Q: What does SevenNet-l3i5 (machine-learned potential) give for FeMnB8 (P2/m) (remark: without LO-TO splitting)?
A: The highest phonon wavenumber at q = 0 (without LO–TO splitting) is 924 1/cm.

Task: estimate the SevenNet-l3i5 (machine-learned potential) result for GaAl$_{2}$PAs$_{2}$ (P3m1, no. 156) (+0.5% uniaxial strain along [0001]).
Answer: V/N 23 Å³ per atom

Task: estimate the r²SCAN result for Hf$_{2}$SnSiO$_{8}$ (I$\bar{4}$m2, no. 119).
Answer: V/N 12 Å³ per atom

Q: What does SCAN give for Li$_{2}$SbAsO$_{6}$ (R3, no. 146)?
A: The V/N is 10 Å³ per atom.

Q: What does r²SCAN give for rocksalt ScN (Fm$\bar{3}$m, no. 225)?
A: The calculated E$_{gap}$ is 0.3 eV.
In the lab, it shows a band gap of 0.9 eV.

Q: What does r2SCAN+D3(BJ)-ATM give for InGaPSb (R3m, no. 160) (-1.5% biaxial strain in the (0001) plane)?
A: The energy relative to the unstrained structure is 5.031 meV/atom and the avg. in-plane stress (+ = tension) is -2.011 GPa.

Q: What does GGA-PBE give for the gallium aluminum nitride Ga$_{2}$AlN$_{3}$ (P3m1, no. 156)?
A: The total (electronic + ionic) dielectric constant is 10.

Q: What does LAK give for ScGe$_{2}$BiO$_{6}$ (Amm2, no. 38) (remark: doubtful: it includes the strain energy of another functional's geometry)?
A: The formation enthalpy is -1.7 eV/atom.

Q: What does GFN1-xTB (tight binding) give for the indium arsenide InAs (Cmcm, no. 63) (remark: doubtful: it relaxed to a cell whose proportions differ from the given one's by over 8%)?
A: The ΔE relative to P4/mmm is -644.2 meV/atom.

Q: What does DFT-LDA give for ordered AlP$_{0.5}$As$_{0.5}$ (R3m, no. 160)?
A: The directional harmonic mean hole mass ⟨1/m$_{h}$*⟩⁻¹ is 0.282 m₀, the modulus of rigidity (Hill average) is 45.90 GPa, the VRH-averaged elastic modulus E is 115.9 GPa, the elastic modulus C$_{11}$ is 151.2 GPa and the elastic modulus C$_{12}$ is 50.85 GPa.

Task: estimate the GGA-PBEsol result for Ba2TiSnO6 (P4/mmm) (+1% biaxial strain in the (110) plane).
Answer: calculated E$_{gap}$ 2.4 eV

Q: What does PET-OMat-S (machine-learned potential) give for NiCuAl (I4mm) (-1% biaxial strain in the (100) plane)?
A: The energy relative to the unstrained structure is 0.326 meV/atom and the avg. in-plane stress (+ = tension) is -0.330 GPa.

Task: estimate the r2SCAN+rVV10 result for ordered Sn$_{1.5}$Ge$_{0.5}$C (Pm, no. 6) (remark: doubtful: it includes the strain energy of another functional's geometry).
Answer: formation enthalpy 0.7 eV/atom

Q: What does GGA-PBE give for the indium gallium arsenide In$_{2}$GaAs$_{3}$ (P6$_{3}$mc, no. 186) (-1% biaxial strain in the (0001) plane)?
A: The energy relative to the unstrained structure is 2.082 meV/atom and the avg. in-plane stress (+ = tension) is -1.178 GPa.

Q: What does GGA-PBE give for intermetallic PtNi$_{3}$ (P2/m, no. 10)?
A: The shortest center-to-vertex distance in the Ni coordination polyhedron is 2.487 Å and the maximum first-shell Ni–neighbour separation r$_{max}$ is 3.107 Å.

Q: What does MACE-MPA-0 (machine-learned potential) give for the titanium aluminum carbide TiAl$_{3}$C$_{3}$ (P6$_{3}$/mmc, no. 194) (+1% biaxial strain in the (0001) plane)?
A: The V/N is 11 Å³ per atom.

Task: estimate the GGA-PBEsol result for the silver mercury iodide Ag$_{2}$HgI$_{4}$ (I$\bar{4}$, no. 82) (+2.4% biaxial strain in the (001) plane).
Answer: calculated E$_{gap}$ 1.1 eV
In the lab, Ag2HgI4 (I-4) shows a band gap of 2.45 eV (nanostructure, diffuse reflectance).

Task: estimate the GGA-PBEsol result for ordered Ga$_{0.75}$Al$_{0.25}$As (Cm, no. 8).
Answer: lowest zone-center optical phonon frequency (negative if imaginary) 59.61 1/cm

Q: What does r²SCAN give for Pt2CoRuSi8 (P4mm, No. 99)?
A: The calculated E$_{gap}$ is 0.0 eV.

Task: estimate the MACE-MPA-0 (machine-learned potential) result for intermetallic MnCoPd$_{3}$Ni$_{3}$ (P$\bar{4}$m2, no. 115) (remark: not the ground state).
Answer: formation enthalpy 0.0 eV/atom

Task: estimate the EAM (force field) result for Ni (I4/mmm).
Answer: bulk modulus B$_{0}$ 180 GPa
Experiment gives Ni (fcc, Fm-3m) a bulk modulus of 180 GPa.

Task: estimate the GGA-PBEsol result for MnCoGe (P63/mmc) (-1% biaxial strain in the (0001) plane).
Answer: V/N 12 Å³ per atom

Q: What does GFN1-xTB (tight binding) give for ordered Sn$_{0.25}$Ge$_{0.125}$Si$_{0.625}$ (Cm, no. 8) (-1% uniaxial strain along [100])?
A: The V/N is 24 Å³ per atom.

Task: estimate the WC result for intermetallic La$_{2}$NiIn$_{5}$Ga$_{5}$ (I$\bar{4}$m2, no. 119) (remark: doubtful: it includes the strain energy of another functional's geometry).
Answer: formation enthalpy -0.3 eV/atom

Q: What does DFT-LDA give for TaMoS$_{2}$Te$_{2}$ (P$\bar{6}$m2, no. 187)?
A: The V/N is 21 Å³ per atom.

Task: estimate the GGA-PBEsol result for HfO2 (Pca21) (+3% biaxial strain in the (001) plane, other dimensions held).
Answer: nearest-neighbor distance averaged over all atoms 2.073 Å, shortest center-to-vertex distance in the Hf coordination polyhedron 2.054 Å and maximum first-shell Hf–neighbour separation r$_{max}$ 2.383 Å

Task: estimate the GFN1-xTB (tight binding) result for the tungsten molybdenum rhenium sulfide W$_{2}$MoReS$_{8}$ (P$\bar{6}$m2, no. 187) (+1.5% shear strain between [1-100] and [11-20]).
Answer: calculated E$_{gap}$ 0.0 eV

Task: estimate the GGA-PBEsol result for Co9S8 (Fm-3m).
Answer: density of states N(E) averaged over approximately E$_{F}$ ± 0.4 eV 0.440 states/eV per atom

Task: estimate the GGA-PBE result for intermetallic Al$_{2}$Cu (Immm, no. 71).
Answer: lattice constant a 2.796 Å, lattice parameter b 3.794 Å, unit cell dimension c 8.328 Å, calculated density 4.417 g cm⁻³ and nearest-neighbor distance averaged over all atoms 2.703 Å
When Al2Cu (C16, I4/mcm) is measured, the density is 4.357 g/cm³.

Q: What does rSCAN give for intermetallic AuAg$_{3}$ (Cmmm, no. 65) (+3% uniaxial strain along [001], other dimensions held)?
A: The density of states N(E) averaged over approximately E$_{F}$ ± 0.2 eV is 0.271 states/eV per atom.

Q: What does mBJ give for Sn$_{2}$GeSiO$_{8}$ (C2/m, no. 12)?
A: The effective mass of electrons is 0.31 m₀.

Task: estimate the SevenNet-l3i5 (machine-learned potential) result for the magnesium zinc oxide MgZn$_{2}$O$_{3}$ (Imm2, no. 44) (+1% biaxial strain in the (001) plane).
Answer: V/N 12 Å³ per atom